Computed values

orpiment (arsenic trisulfide)
functional: LDA
remark: doubtful: it includes the strain energy of another functional's geometry
formation energy: -0.2 eV/atom
measured: formation enthalpy -91.61 kJ/mol (298 K, fluorine bomb calorimetry)

LaGa2 (P6/mmm, no. 191), under uniaxial strain of +1% in the [1-100] direction
functional: PBEsol
remark: without LO-TO splitting
highest-frequency Γ mode without LO–TO splitting: 244 cm-1

Cr7Pt (I4/mmm, no. 139)
functional: PBEsol
remark: doubtful
formation energy: 0.1 eV/atom

CSi4 (Imm2, no. 44), under biaxial strain of +3% in the (001) plane
functional: PBEsol
energy relative to the unstrained structure: 17.05 meV per atom
avg. in-plane stress (+ = tension): 5.834 GPa

IrPtRh4Ni2Al8 (Imm2, no. 44)
functional: PBEsol
mean density of states in a window of roughly ±0.4 eV centred on E_F: 0.456 states/eV per atom

cubic tungsten trioxide
functional: MN12-SX
computed minimum direct band gap: 3.143 eV
measured: WO3 (P21/c): smallest direct gap 3.5 eV (direct optical gap, photoelectrochemical)

Pb3Zn2S5 (I4/mmm, no. 139)
functional: HISS+SOC
computed minimum direct band gap: 0.697 eV
reciprocal of the direction-averaged inverse hole effective mass: 0.290 m₀

Pt3Ni7 (Amm2, no. 38)
functional: PET-OMat-S (machine-learned potential)
Voigt–Reuss–Hill shear modulus: 82.86 GPa
Young's modulus (Voigt–Reuss–Hill average): 219.4 GPa
Voigt-Reuss-Hill Poisson ratio ν_VRH: 0.324
longitudinal sound velocity v_l (polycrystalline): 4.877 km/s
transverse elastic wave velocity in the polycrystal: 2.488 km/s
Debye temperature from elastic constants: 359.0 K

TiPtPb (F-43m, no. 216)
functional: PET-OMat-S+D3(BJ) (machine-learned potential)
Voigt–Reuss–Hill shear modulus: 39.01 GPa
Young's modulus (Voigt–Reuss–Hill average): 107.0 GPa
single-crystal elastic constant C11: 181.8 GPa
single-crystal elastic constant C12: 117.5 GPa
single-crystal elastic constant C44: 44.36 GPa
Voigt-Reuss-Hill Poisson ratio ν_VRH: 0.372

BaCa3O4 (Pm-3m)
functional: DD-r2SCANH
computed bandgap: 4.9 eV

Co4AgRu5 (P4/mmm, no. 123)
functional: PBEsol+SOC
computed bandgap: 0.0 eV

In2Ga5P3As4 (R3m, no. 160), pressure: 3 GPa
functional: HSE06
computed bandgap: 1.2 eV